potassium gallium germanide KGaGe (P63/mmc) by r2SCAN+rVV10 → magnetization M 0.0 μ_B/atom
zirconium silver hydride Zr2AgH2 (I4/mmm) by isotropic Eliashberg theory in PBEsol → superconducting transition temperature from isotropic Eliashberg theory 2.9 K
NaZnP (P4/nmm) by Boltzmann equation in r2SCAN → orientation-averaged phonon thermal conductivity at room temperature from r²SCAN Boltzmann transport calculations 3.15 W m-1 K-1, lattice thermal conductivity anisotropy κ_max/κ_min at room temperature (r2SCAN) 1.6, lattice thermal conductivity along the least conductive direction at room temperature (r2SCAN) 2.25 W m-1 K-1, ⟨Γ/ω⟩ (phonon BTE, r2SCAN, 300 K) 3.2 %
thorium platinum silicide ThPt2Si2 (P4/nmm) by r²SCAN → volumetric mass density 12.56 g/cm³, formation energy with respect to competing phases -110 meV per atom, cohesive energy (E_coh) 6.52 eV per atom, D(E_F) 0.29 per eV per atom
ordered In0.25Al0.75 (Pm-3m) by r²SCAN → magnetization M 0.0 μ_B/atom
NaCuTe (P4/nmm) by r²SCAN → ΔE_f -0.6 eV per atom
rubidium scandium oxide RbScO2 (P63/mmc) by r²SCAN → magnetization M 0.0 μ_B/atom
cubic K2SiF6 (Fm-3m) by HSE → calculated min. direct gap 10.14 eV; vs expt.: optical gap = 9.6 eV (powder, 7.3 K, exciton peak in synchrotron VUV luminescence excitation spectrum)